First-principles data

Crystal; Space group; System; observed; Method; Volume per atom [Å³/atom]
Sc2Se3; C2/m; -; -; DFT-r2SCAN; 24.3
VNbWC3; I4mm; uniaxial [100] strain of +1%; -; DFT-PBEsol; 10.1
SiC; P6_3/mmc; -; SiC (R3m): volume 10.35 Å³/atom (diffraction); DFT-PBEsol; 8.3
Ge2ZrTiO8; Cmm2; -; -; DFT-HSE06; 10.4